Simulation summary

AlN (space group Fm-3m), -0.8% uniaxial strain along [111] | PBE0 | theoretical Eg: 6.71 eV [observed: unstrained AlN (wurtzite, P63mc): band gap 6.2 eV (298 K)]
LaPtInGa2 (space group F222, No. 22) | HSE06 | density of states N(E) averaged over approximately EF ± 0.4 eV: 0.380 states/eV per atom
Al3BP3Sb (space group P3m1) | HSE06 | heat of formation: -0.19 eV atom⁻¹
DyWO4 (space group Cmmm, No. 65) | r2SCAN | magnetization M: 0.67 μB per atom
CuSnSb2 (space group Cmmm) | HISS | lowest q = 0 optical phonon frequency ν_opt (minus sign if imaginary): 53.72 cm-1
ordered BaZr0.5Ti0.5N2 (space group P4mm, No. 99) | LAK | harmonic average of the effective mass of holes over crystal directions: 0.616 mₑ
LiScI4 (space group P2/m, No. 10) | TASK | theoretical Eg: 2.41 eV
Rb2PdH6 (space group Fm-3m, No. 225), at 3 GPa | HSE06 | theoretical direct band gap: 4.315 eV
NiAgGaAl (space group F-43m, No. 216) | HSE06 | theoretical Eg: 0.00 eV
hafnium oxide (space group P42/nmc, No. 137), +3.6% shear strain between [001] and [110] | LDA (remark: without LO-TO splitting) | highest Γ-point phonon frequency: 678 cm-1 [observed: unstrained HfO2 (P21/c): highest zone-centre phonon 773 cm⁻¹ (Raman scattering)]
LaAl4 (space group I4/mmm, No. 139) | PBEsol | second-order elastic constant C33: 124.2 GPa | second-order elastic constant C44: 29.27 GPa | isotropic Poisson ratio (VRH): 0.323 | polycrystalline longitudinal sound velocity: 5.388 km s⁻¹ | polycrystalline shear wave velocity: 2.758 km s⁻¹ | Debye temperature from elastic constants: 334.7 K
Cs2SeI4 (space group I4/mmm), -2.4% biaxial strain in the (001) plane | HSE06 | cell volume per atom: 52.5 Å^3/atom
ordered Ga1.5Al0.5NP (space group Cmm2, No. 35) | PET-OMAD-S (machine-learned potential) | Debye temperature from elastic constants: 496.6 K
Mg2C3 (space group C2/m), +3.6% uniaxial strain along [001] | LDA (remark: without LO-TO splitting) | highest Γ-point phonon frequency: 1748 cm-1
ordered PbSnSeTe0.5S0.5 (space group Cm, No. 8), -0.8% uniaxial strain along [010] | PET-OMAD-S (machine-learned potential) | energy difference ΔE with respect to the unstrained lattice: 0.217 meV/atom | axial stress under uniaxial loading (tensile positive): -0.323 GPa
CuMn2InTe4 (space group I-42m, No. 121) | PBEsol | cell volume per atom: 29.1 Å^3/atom
ordered Rb0.5K0.5BrF (space group Cmcm, No. 63), +3% biaxial strain in the (100) plane | PBEsol | cell volume per atom: 26.0 Å^3/atom
ZrSiN2O (space group Cc, No. 9) | r2SCAN | Hill shear modulus: 50.46 GPa | VRH Young's modulus: 134.1 GPa | isotropic Poisson ratio (VRH): 0.329 | polycrystalline longitudinal sound velocity: 7.494 km s⁻¹ | polycrystalline shear wave velocity: 3.783 km s⁻¹
ordered Mg0.5Cd0.5O (space group R3m, No. 160), at 8 GPa | PBEsol0 | theoretical direct band gap: 2.851 eV
MgAgZn2 (space group I4/mmm, No. 139) | PET-MAD-S 1.6 (machine-learned potential) | lowest q = 0 optical phonon frequency ν_opt (minus sign if imaginary): 113.5 cm-1
BiSb7 (space group R3m) | HSE06 | bulk elastic modulus: 36 GPa
MnAg2AuS4 (space group I-42m, No. 121), +1% biaxial strain in the (001) plane, other dimensions held | HSE06 | magnetization M: 0.25 μB per atom
Sc2RuNi (space group P4/mmm, No. 123), at 20 GPa | r²SCAN+rVV10 (remark: doubtful) | density of states N(E) averaged over approximately EF ± 0.2 eV: 0.364 states/eV per atom | mean Fermi speed: 4.433 10⁵ m/s
GaAl3N3P (space group Amm2, No. 38), at 15 GPa | LAK (remark: doubtful: the gap is so narrow that the bands may be crossed or inverted) | theoretical direct band gap: 0.040 eV
KRbMg3GeP4 (space group P2, No. 3), +2.4% uniaxial strain along [001] | PET-MAD-S 1.6+D3(BJ) (machine-learned potential) (remark: without LO-TO splitting) | highest Γ-point phonon frequency: 388 cm-1
Sr4SnTe5 (space group I4/mmm, No. 139) | r²SCAN+SOC | me*: 0.14 mₑ
Nb4N5 (space group I4/m, No. 87), +1.6% biaxial strain in the (001) plane | HSE06 | cell volume per atom: 11.3 Å^3/atom [observed: unstrained Nb4N5 (I4/m): volume 11.28 Å³/atom (diffraction)]
α-copper indium diselenide, at 1 GPa | r2SCAN (remark: without LO-TO splitting) | highest Γ-point phonon frequency: 216 cm-1 [observed: CuInSe2 (I-42d) at ambient pressure: highest zone-centre phonon 212 cm⁻¹ (unpolarised far-infrared reflectivity)]
BaMgAu2Ga (space group I-4m2, No. 119) | LDA | heat of formation: -0.63 eV atom⁻¹
Ti3InN (space group Pmmm, No. 47) | mBEEF | heat of formation: -0.94 eV atom⁻¹
Ga3AlN3As (space group P3m1, No. 156), +3.6% shear strain between [1-100] and [11-20] | PBEsol | density of states N(E) averaged over approximately EF ± 0.2 eV: 0.146 states/eV per atom | shear stress: 2.736 GPa
InSb3SeTe5 (space group Pm, No. 6) | PET-OMat-S+D3(BJ) (machine-learned potential) | Hill shear modulus: 15.32 GPa | VRH Young's modulus: 40.31 GPa | isotropic Poisson ratio (VRH): 0.316